How well do first-principles methods describe Ruddlesden-Popper Ba3Zr2S7 (P42/mnm)?

Young's modulus. In the lab it is 69 GPa (nanoindentation of a single crystal). Calculations give 65 GPa with r2SCAN+rVV10.

Volume. Experiment gives 26.32 Å³/atom (153 K, diffraction). Calculations give 27.68 Å³/atom with LAK, 26.49 Å³/atom with rev-vdW-DF2, 26.35 Å³/atom with vdW-DF3-opt2, 25.27 Å³/atom with DFT (LDA), 25.94 Å³/atom with DFT-PBEsol, 26.42 Å³/atom with optB86b-vdW, 27.05 Å³/atom with DFT-PBE, 27.34 Å³/atom with BEEF-vdW, 26.65 Å³/atom with DFT-HSE06, 26.79 Å³/atom with optB88-vdW, 26.71 Å³/atom with r2SCAN+D4, 26.94 Å³/atom with DFT-r2SCAN, 26.6 Å³/atom with r2SCAN+rVV10 and 26.7 Å³/atom with PBE0.

Lattice constant c. In the lab it is 25.437 Å (n=2 Ruddlesden-Popper, with octahedral rotation, single crystal, single-crystal X-ray diffraction) and 25.418 Å (n=2 Ruddlesden-Popper, tetragonal, single crystal, 100 K, single-crystal X-ray diffraction). Calculations give 25.46 Å with DFT-r2SCAN, 25.34 Å with MS2, 25.04 Å with DFT-PBEsol, 25.08 Å with HSEsol, 25.34 Å with DFT-HSE06, 25.36 Å with optB88-vdW, 25.41 Å with DFT-PBE, 25.41 Å with r2SCAN0, 25.15 Å with vdW-DF-cx, 25.57 Å with BEEF-vdW, 25.48 Å with rVV10, 24.79 Å with DFT (LDA), 25.4 Å with r2SCAN+D4 and 24.95 Å with HSE06+D3.

Lattice thermal conductivity at 300 K. Measurements give 0.45 W/(m K) (thermal conductivity, along c, 295 K, time-domain thermoreflectance) and 1.06 W/(m K) (thermal conductivity, in the basal plane, 295 K). Calculations give 1 W/(m K) with r2SCAN+rVV10.

Lattice constant a. In the lab it is 7.056 Å (153 K, diffraction), 7.071 Å (n=2 Ruddlesden-Popper, tetragonal, single crystal, 100 K, single-crystal X-ray diffraction) and 7.079 Å (n=2 Ruddlesden-Popper, with octahedral rotation, single crystal, single-crystal X-ray diffraction). Calculations give 7.093 Å with rev-vdW-DF2, 7.214 Å with B3LYP, 7.125 Å with DFT-r2SCAN, 7.052 Å with DFT-PBEsol, 7.2 Å with revPBE, 7.063 Å with vdW-DF-cx, 6.996 Å with DFT (LDA), 7.105 Å with r2SCAN+D4, 7.021 Å with HSE06+D3, 7.116 Å with revTPSS, 7.113 Å with PBE0, 7.12 Å with SCAN, 7.097 Å with DFT-HSE06 and 7.147 Å with DFT-PBE.

Band gap. Experiment gives 1.28 eV (single crystal, 295 K, photoluminescence peak). Calculations give 0.91 eV with RPBE, 1.23 eV with mBJ, on the r2SCAN+rVV10 structure, 2.28 eV with PBE0, 0.64 eV with DFT (LDA), 2.48 eV with r2SCAN0, on the r2SCAN+rVV10 structure, 2.48 eV with r2SCAN0, 1.52 eV with TASK, on the r2SCAN+rVV10 structure, 1.11 eV with r2SCAN+D4, 1.12 eV with DFT-r2SCAN, 0.84 eV with DFT-PBE, 0.71 eV with DFT-PBEsol, 1.04 eV with r2SCAN-L, 1.88 eV with DD-RSH-CAM with spin-orbit coupling, on the r2SCAN+rVV10 structure and 1.88 eV with DD-r2SCANH with spin-orbit coupling, on the r2SCAN+rVV10 structure.